Simulation summary

At the r2SCAN+rVV10 level, Sn2Cs3I2Cl5 (space group I4/mmm) shows an average volume per atom of 37.8 Å^3/atom.
At the DFT (r2SCAN) level, Li3Mg4TaO8 (space group Cm) shows an average volume per atom of 9.2 Å^3/atom.
According to r2SCAN+U, MnNiTl2O6 (space group R-3) has an average volume per atom of 11.1 Å^3/atom.
According to r2SCAN+rVV10, SbB5As4O20 (space group C2) has an average volume per atom of 11.5 Å^3/atom.
According to optB86b-vdW, ordered W0.5Mo0.5Te2 (space group P-6m2) has an average volume per atom of 25.4 Å^3/atom.
According to r2SCAN+rVV10, Sc2Sr3O5Cl2 (space group I4/mmm) has an average volume per atom of 16.4 Å^3/atom.
At the DFT (PBEsol) level, AlHgLi2 (space group F-43m) shows an average volume per atom of 16.0 Å^3/atom.
At the DFT (r2SCAN) level, TiVZnB2 (space group Amm2) shows an average volume per atom of 10.5 Å^3/atom.
According to r2SCAN+rVV10, NaGeNSe (space group Pca21) has an average volume per atom of 17.9 Å^3/atom.
At the hybrid DFT (HSE06) level, YCa3SbTe3 (space group Pm-3m) shows an average volume per atom of 31.5 Å^3/atom.
At the DFT (PBE) level, CuTiSe2 (space group P-3m1) shows an average volume per atom of 17.9 Å^3/atom.
At the DFT (r2SCAN) level, LuTe (lutetium monotelluride) (space group P-6m2) shows an average volume per atom of 27.6 Å^3/atom. When LuTe (Fm-3m) is measured, the volume is 26.48 Å³/atom (diffraction).
According to r2SCAN+rVV10, TlCl3 (thallium trichloride) (space group C2/m) has an average volume per atom of 27.7 Å^3/atom.
According to DFT (r2SCAN), LaB2C2 (space group P4/mbm) has an average volume per atom of 11.6 Å^3/atom. Experiment gives it a volume of 11.55 Å³/atom (diffraction).
According to r2SCAN+rVV10, HfSe3 (hafnium triselenide) (space group P21/m) has an average volume per atom of 23.6 Å^3/atom.
According to DFT (r2SCAN), Pd2GeAs (space group P-6m2) has an average volume per atom of 17.1 Å^3/atom.